Q: What does r²SCAN give for Ca6IrPt2 (P-62m, No. 189)?
A: The cell volume per atom is 25.2 Å^3/atom.

Task: estimate the PBE hop and exchange barriers with kinetic Monte Carlo result for homoepitaxial growth of Ag on Ag(100) strained by +2%, at 220 K and a flux of 0.001 ML s⁻¹.
Answer: fraction of atoms exchanged into the seed layer 0.0 %

Q: What does r²SCAN give for AcBaTe2 (R-3m, No. 166)?
A: The enthalpy of formation is -1.94 eV per atom.

Task: estimate the r2SCAN+rVV10 result for the (110) surface plane of PdSc (Pm-3m, No. 221).
Answer: surface energy σ 1.49 J m⁻²

Q: What does r²SCAN give for the (121) surface plane of Cu4Dy3Ge4 (Immm, No. 71)?
A: The surface energy σ is 1.30 J m⁻².

Task: estimate the r²SCAN result for AgBe2InTe4 (I-4).
Answer: cell volume per atom 27.7 Å^3/atom

Task: estimate the r²SCAN result for Y5Ni2Pb (Pmmn).
Answer: cell volume per atom 25.7 Å^3/atom

Q: What does r²SCAN give for sapphire (Al2O3)?
A: The enthalpy of formation is -3.31 eV per atom.
Measurements on it find a formation enthalpy of -400.4 kcal/mol (α, 298.16 K).

Q: What does r²SCAN give for MgO: MgO with 2 B and 1 H added, and 3 Mg removed, in charge state −2, structure eed5be?
A: The relative energy (starting structure = 0) is -0.04 eV.

Task: estimate the r²SCAN result for hunchunite (Au2Pb).
Answer: enthalpy of formation -0.06 eV per atom
Experimentally, it has a formation enthalpy of -9.3 kJ/mol (298 K, drop solution calorimetry in liquid lead).

Task: estimate the r²SCAN result for W2CO2 (P-6m2).
Answer: cell volume per atom 11.4 Å^3/atom

Task: estimate the r2SCAN+rVV10 result for 2H delafossite CuInO2.
Answer: ρ 6.45 g cm⁻³, decomposition energy ΔEd (compound minus competing phases) 35 meV per atom and cohesive energy (E_coh) 4.48 eV per atom

Q: What does our DFT code (PBEsol) give for Ru: the Ru(0001) surface with 1 B and 2 C added, structure 90a29c?
A: The relative energy (starting structure = 0) is -0.57 eV.

Q: What does VASP (PBEsol) give for 4H-SiC, doped with 10^20.7 cm⁻³ Al, grown at 1350 °C with anion share 1 and 10^−1 bar of hydrogen (remark: hydrogen from H2 or its compound with the anion, whichever gives it the lower chemical potential)?
A: The log₁₀ of the hole density in cm⁻³ is 20.70, the acceptor ionization energy is 0.160 eV and the dopant supersaturation is 0.673 eV.

Task: estimate the r²SCAN result for B2Os2Th (Fddd, No. 70).
Answer: net spin moment 0.00 μB/atom

Task: estimate the r2SCAN+rVV10 result for Br2NbSe2 (P-1, No. 2).
Answer: computed band-gap energy 1.18 eV